{"compound": "TiRuRhIn", "space_group": "F-43m", "method": "WC", "density of states within about 0.2 eV of the Fermi energy [states/eV per atom]": 0.157, "average vF [10⁵ m/s]": 3.344}
{"compound": "chromium tantalum molybdenum carbide (Cr₂TaMoC₄)", "space_group": "#25", "system": "-1.5% uniaxial strain along [010]", "method": "r2SCAN meta-GGA", "maximum distance from Ta to its first-shell neighbors [Å]": 2.227, "⟨ε⊥⟩ [%]": 0.359}
{"compound": "chromium iron gallium nitride (Cr₂FeGaN)", "space_group": "#123", "system": "-1.2% biaxial strain in the (001) plane", "method": "rMS-RPBEl", "net spin moment [μB per atom]": 0.71}
{"compound": "CrPt₆Ga intermetallic", "space_group": "#123", "method": "MACE-MPA-0 (machine-learned potential)", "formation energy [eV per atom]": -0.35}
{"compound": "SeOCl₂", "space_group": "#11", "method": "PBEsol+D3(BJ)", "calculated bandgap [eV]": 3.20}
{"compound": "NbYSrBaO₆", "space_group": "#82", "method": "HSE06 hybrid DFT", "volumetric mass density [g cm⁻³]": 5.767, "mean NN distance [Å]": 2.152, "cell parameter a [Å]": 5.858, "unit-cell edge length c [Å]": 8.438, "avg. NN distance at the Nb site (6 neighbors) [Å]": 1.987}
{"compound": "CsRbAu2SSe", "space_group": "Amm2", "method": "HSEsol", "calculated bandgap [eV]": 2.23}
{"compound": "Zr₂FeRh intermetallic", "space_group": "#225", "method": "DFT (PBEsol)", "formation energy [eV per atom]": -0.48}
{"compound": "iridium silicide (Ir₃Si)", "space_group": "#140", "system": "+4.5% biaxial strain in the (001) plane", "method": "DFT (PBEsol)", "density of states within about 0.2 eV of the Fermi energy [states/eV per atom]": 0.869, "E_strain [meV atom⁻¹]": 70.87, "mean in-plane stress (negative in compression) [GPa]": 15.95}
{"compound": "TaNi₇ intermetallic", "space_group": "#12", "system": "spins ferromagnetic", "method": "r2SCAN meta-GGA", "net spin moment [μB per atom]": 0.26}
{"compound": "Pt₄Ag₃Sn intermetallic", "space_group": "#139", "method": "DFT-LDA", "remark": "doubtful: it includes the strain energy of another functional's geometry", "formation energy [eV per atom]": -0.09}
{"compound": "V2CoNi2Si4", "space_group": "P3m1", "method": "PET-OMat-S (machine-learned potential)", "volume per atom [Å^3/atom]": 13.5}
{"compound": "CoFe intermetallic", "space_group": "#12", "method": "mBEEF", "remark": "doubtful: it includes the strain energy of another functional's geometry", "formation energy [eV per atom]": 0.18}
{"compound": "ZnK₂Cl₂Br₂", "space_group": "#139", "method": "PET-OMat-S (machine-learned potential)", "C44 [GPa]": 5.00, "Poisson's ratio νH in the Hill approximation": 0.309, "longitudinal acoustic velocity (polycrystalline average) [km/s]": 3.066, "transverse acoustic velocity vT in polycrystalline form [km/s]": 1.611, "Debye temperature (elastic) [K]": 173.0}
{"compound": "Ti6CuGa2", "space_group": "P-62m", "method": "MACE-MPA-0 (machine-learned potential)", "volume per atom [Å^3/atom]": 16.2}
{"compound": "Pd5Li2Sb", "space_group": "I4/mmm", "method": "r2SCAN meta-GGA", "formation energy [eV per atom]": -0.40}
{"compound": "Fe₃Ir intermetallic", "space_group": "#123", "method": "PBEsol+SOC", "density of states within about 0.2 eV of the Fermi energy [states/eV per atom]": 0.780, "highest spin magnetic moment among all atomic sites [μ_B]": 2.665, "largest magnitude of the atomic orbital moment μL [μ_B]": 0.101}
{"compound": "lanthanum bismuth sulfide (LaBiS)", "space_group": "#129", "method": "DFT (PBEsol)", "remark": "doubtful: the k-mesh, or the interpolation on it, may be too coarse", "density of states within about 0.2 eV of the Fermi energy [states/eV per atom]": 0.110}
{"compound": "Rh₅Ni₄ intermetallic", "space_group": "#12", "method": "DFT (PBEsol)", "formation energy [eV per atom]": 0.05}
{"compound": "face-centered cubic Au", "system": "+1.5% biaxial strain in the (111) plane", "method": "HSEsol", "calculated bandgap [eV]": 0.00, "experiment": "unstrained Au (Fm-3m): band gap = 0 eV (a metal, no gap)"}
{"compound": "strontium thallium oxide (SrTlO₃)", "space_group": "#221", "method": "DFT (PBEsol)", "formation energy [eV per atom]": -1.31}
{"compound": "magnesium cadmium zinc oxide (MgCdZn₂O₄)", "space_group": "#160", "system": "+2% biaxial strain in the (11-20) plane", "method": "DFT (PBEsol)", "remark": "doubtful: the gap is so narrow that the bands may be inverted", "hole eff. mass (directional harmonic avg.) [m0]": 0.372}
{"compound": "vanadium molybdenum manganese silicide (VMo₂Mn₆Si₃)", "space_group": "#12", "method": "SevenNet-l3i5 (machine-learned potential)", "volume per atom [Å^3/atom]": 12.0}
{"compound": "Au3Ni5", "space_group": "I-4m2", "system": "no spin", "method": "DFT (PBEsol)", "volume per atom [Å^3/atom]": 12.9}
{"compound": "Ti2CN", "space_group": "C2/m", "system": "-1.5% uniaxial strain along [100]", "method": "r2SCAN meta-GGA", "maximum distance from C to its first-shell neighbors [Å]": 2.140, "⟨ε⊥⟩ [%]": 0.315}
{"compound": "Pb₅GeO₈", "space_group": "#2", "method": "LAK", "remark": "doubtful", "effective mass of electrons [m0]": 1.36}
{"compound": "magnesium mercury oxide (Mg₅HgO₆)", "space_group": "#12", "method": "r2SCAN meta-GGA", "volumetric mass density [g cm⁻³]": 5.647, "mean NN distance [Å]": 2.062, "cell parameter a [Å]": 5.347, "b [Å]": 9.201, "unit-cell edge length c [Å]": 5.327, "conventional unit-cell parameter β [degrees]": 110.2}
{"compound": "Fe₅Co₆In intermetallic", "space_group": "#71", "system": "+1.6% biaxial strain in the (001) plane, other dimensions held", "method": "HISS", "net spin moment [μB per atom]": 2.11}
{"compound": "HgCu₂SiSe₂Te₂", "space_group": "#40", "method": "r2SCAN meta-GGA", "relative energy E_rel (reference: Fmm2 ordering) [meV atom⁻¹]": 38.65}
{"compound": "GaAl4As4Sb", "space_group": "Imm2", "system": "+1.5% biaxial strain in the (001) plane", "method": "SCAN+rVV10", "calculated minimum direct band gap [eV]": 1.129}
{"compound": "tungsten cobalt nickel silicide (WCoNi₂Si₅)", "space_group": "#44", "method": "r2SCAN meta-GGA", "density of states within about 0.2 eV of the Fermi energy [states/eV per atom]": 0.470}
{"compound": "Rh₇Ag intermetallic", "space_group": "#225", "method": "PET-OMAD-S (machine-learned potential)", "volume per atom [Å^3/atom]": 13.8}